Simulation summary

BEEF-vdW predicts that MgO (Fm-3m) has a calculated least direct gap of 4.59 eV. Measurements on it find a band gap of 7.8 eV (magnesia).
r²SCAN0 gives rock-salt BrRb an isotropic shear modulus of 7.20 GPa, an isotropic Young's modulus of 18.5 GPa, an isotropic Poisson's ratio of 0.284, an elastic constant C11 of 34.8 GPa, an elastic constant C12 of 4.0 GPa and an elastic constant C13 of 4.0 GPa. In the lab, it shows a shear modulus of 6.46 GPa (NaCl structure, polycrystal, 298 K, Voigt-Reuss-Hill average of single-crystal constants, from single-crystal elastic constants), a Young's modulus of 17 GPa (polycrystal, 298 K), a Poisson's ratio of 0.298 (rock salt, single crystal, 295 K, Hill average of single-crystal constants, ultrasonic pulse), a C11 of 31.6 GPa (295 K) and a C12 of 4.8 GPa (single crystal).
PBE+D3 gives villiaumite (FNa) a lattice constant a of 4.628 Å. As measured, it has a = 4.62 Å (298 K).
PBE+U predicts that BaF4Fe (Cmc2_1, #36) has a lattice constant a of 4.312 Å, a lattice constant b of 15.279 Å and a lattice constant c of 5.859 Å. Experiment gives it a = 4.24, b = 14.873, c = 5.834 Å (diffraction, on the paper's own axes).